Calculated properties

Within vdW-DF3-opt2, lead selenide (PbSe2) (space group I4/mcm) is found to have a cell volume per atom of 27 A^3/atom.

Ga2NP (space group P3m1) (-1.2% equibiaxial strain in (10-10)) was studied in r²SCAN, where its cell volume per atom equals 15 A^3/atom.

Within LDA, intermetallic TiAgAl2 (space group P4/mmm) is found to have a cell volume per atom of 15 A^3/atom.

When unstrained BaAu2P4 (Fddd) is measured, the volume is 22.54 Å³/atom (293 K, diffraction). BaAu2P4 (space group Fddd) (+1% biaxial strain in the (010) plane) was studied in r²SCAN, where its cell volume per atom equals 23 A^3/atom.

Li2BaSrSb2 (space group P-3m1) was studied in HSEsol+SOC, where its cell volume per atom equals 29 A^3/atom.

PF3 (space group Ama2) (at 1 GPa) was studied in rVV10, where its cell volume per atom equals 15 A^3/atom.

GaAl2P2As (space group P3m1) was studied in r²SCAN, where its cell volume per atom equals 21 A^3/atom.

Within PBEsol, intermetallic Pd2AgSn (space group Fm-3m) is found to have a cell volume per atom of 16 A^3/atom.

Ba2SeH2 (space group I4/mmm) (+0.5% biaxial strain in the (100) plane) was studied in PET-OMat-S+D3(BJ) (machine-learned potential), where its cell volume per atom equals 24 A^3/atom.

Within LDA, CoAu3 (space group P4/mmm) (remark: not the ground state) is found to have a cell volume per atom of 15 A^3/atom.

manganese silver gold sulfide (MnAgAu2S4) (space group I-42m) was studied in HSE06, where its cell volume per atom equals 22 A^3/atom.

intermetallic ScFe2In (space group Fm-3m) was studied in SevenNet-0 (machine-learned potential), where its cell volume per atom equals 16 A^3/atom.

intermetallic Mo2PtNi (space group Pmmm) was studied in LDA, where its cell volume per atom equals 14 A^3/atom.

B4NPAs2 (space group P-4m2) was studied in r²SCAN, where its cell volume per atom equals 11 A^3/atom.

Within PET-OMAD-S (machine-learned potential), calcium cadmium bromide (CaCdBr2) (space group R-3m) is found to have a cell volume per atom of 38 A^3/atom.

Within PET-OMAD-S (machine-learned potential), GaIn2AlN4 (space group I-4) is found to have a cell volume per atom of 13 A^3/atom.